Simulation summary

DFT (PBE) predicts that tetragonal titanium orthosilicate (TiSiO₄) [I-4, tetragonal] has a lattice parameter along the a axis of 5.637 Å and a lattice constant c of 7.973 Å.
DFT (PBEsol) predicts that a lead-on-scandium substitution in rhombohedral ZnGaScO₄ [R3m, rhombohedral] (on 1 of 4 sublattice sites) has a lattice parameter along the a axis of 3.318 Å, a lattice constant c of 25.61 Å, an average distance from the dopant site to its 6 nearest neighbors of 2.317 Å and a relative change in volume per atom of 3.153 %.
Experiment gives NiGe (Pnma) a = 5.4, b = 3.45, c = 5.85 Å (powder, X-ray diffraction, on the paper's own axes). DFT (PBEsol) gives orthorhombic NiGe [Pnma] a lattice parameter along the a axis of 5.320 Å, a b-axis lattice constant of 3.442 Å, a lattice constant c of 5.734 Å, a volumetric mass density of 8.308 g/cm3, a mean NN distance of 2.324 Å and a minimum interatomic distance of 2.324 Å.
DFT (PBEsol) predicts that Cr substituting for Mn in Ba3Mn2O8 [R-3m] (1 in 4) has a lattice parameter along the a axis of 5.663 Å, a lattice constant c of 21.25 Å, an average distance from the dopant site to its 4 nearest neighbors of 1.698 Å and a relative change in volume per atom of 0.177 %.